formula	space group	case	theory	result	expt.
VMnO3-II	-	-	derived from displacements and Berry phases for the dielectric response (r2SCAN+U)	mean frequency of the polar vibrations 129 cm⁻¹	-
rhombohedral GaBiTe2	R-3m, rhombohedral	-	HSE06+D3	net magnetic moment 0.0 μB per atom	-
monoclinic AuCuSiSe3	Cc, monoclinic	-	r2SCAN+rVV10	volume 22 Å³ per atom	-
BaZnSnAs	I4/mmm	spin-orbit: if heavy	Ziman's formula (on r2SCAN's electron-phonon coupling, with PBEsol's spin-orbit correction)	rise of the phonon-limited resistivity with temperature at 300 K in r2SCAN, with any correction for spin-orbit coupling 0.341 % per K	-
tetragonal Fe3O4 (iron(II,III) oxide)	P4_1, tetragonal	-	r2SCAN+U	volume 11 Å³ per atom	Fe3O4 (Fd-3m): volume = 10.60 Å³/atom (298 K, diffraction)
tetragonal InNaGeSiAs4	I-4, tetragonal	-	r2SCAN+rVV10	net magnetic moment 0.0 μB per atom	-
cubic Al7GaSb8	F-43m, cubic	-	r2SCAN+rVV10	bulk modulus 57 GPa	-
rhombohedral InBiS2(0001)	R-3m, rhombohedral	-	r2SCAN+rVV10	surface energy 0.3 J/m²	-
orthorhombic HgK2	Cmcm, orthorhombic	-	r²SCAN	net magnetic moment 0.0 μB per atom	-
tetragonal HgCu2O4	I4_1/a, tetragonal	-	r2SCAN+U	formation energy -0.5 eV per atom	-
rhombohedral AgSbTe3	R-3m, rhombohedral	-	r2SCAN+rVV10	shear modulus 16 GPa; Young's modulus 42 GPa	-
tetragonal Be2GeSiN4	I-4, tetragonal	-	an optimally tuned hybrid (PBE-based, with a spin-orbit correction)	computed excess of the least direct gap over the band gap, by the optimally tuned hybrid 0.12 eV	-
orthorhombic Be2MgO3	Cmc2_1, orthorhombic	-	r²SCAN	shear modulus 105 GPa; Young's modulus 265 GPa	-
monoclinic Ga5As5H5IBr4	Cm, monoclinic	-	r2SCAN+rVV10 with independent particles and HSE06's gap	spread of the onset of absorption between polarisations 1.83 eV; electronic permittivity by independent particles 5.73; limiting solar efficiency of a film 500 nm thick 24.9 %; absorption coefficient at 589 nm 4.08 per μm	-
tetragonal Ga2NbLi	P4/mmm, tetragonal	-	r²SCAN	volume 15 Å³ per atom	-
tetragonal Mo3V2H(114)	I-4m2, tetragonal	-	r²SCAN	surface energy 2.9 J/m²	-
monoclinic AlScDy2O6	P2_1/c, monoclinic	-	r2SCAN+rVV10	bulk modulus 204 GPa	-
cubic SnSrBa	F-43m, cubic	-	r²SCAN	density 4.09 g/cm³; energy above competing phases 68 meV/atom; cohesive energy 3.09 eV/atom	-
HfTiCuAl5	Pmm2	spin-orbit: if heavy	Ziman's formula (on r2SCAN's electron-phonon coupling, with PBEsol's spin-orbit correction)	rise of the phonon-limited resistivity with temperature at 300 K in r2SCAN, with any correction for spin-orbit coupling 0.397 % per K	-
tetragonal GaZn2CuS4(101)	I-42m, tetragonal	-	r²SCAN	surface energy 0.6 J/m²	-
Sc9Al3O2	P-3m1	-	r2SCAN, Reuss's bound at 300 K	Reuss bulk modulus at 300 K by r2SCAN 87.7 GPa	-
trigonal MoTa4In4Se10	P-3m1, trigonal	-	r2SCAN+rVV10, harmonic	lowest optical phonon at Γ (negative if imaginary) by r2SCAN 5 cm⁻¹; highest phonon at Γ without the LO shift by r2SCAN 289 cm⁻¹; lowest phonon among the waves that double the cell (negative if imaginary) by r2SCAN -280 cm⁻¹; frequency of the most imaginary phonon by r2SCAN with dispersion forces (negative, or 0 if there is none) -280 cm⁻¹; top of the phonon spectrum by r2SCAN 289 cm⁻¹	-
rhombohedral HoTlSe2	R-3m, rhombohedral	-	full matrix elements in PBEsol, on HSE06's bands	electron mobility from full matrix elements 20 cm²/(V s)	-
orthorhombic ZnSi2PN5	Cmc2_1, orthorhombic	-	r²SCAN	shear modulus 107 GPa; Young's modulus 260 GPa	-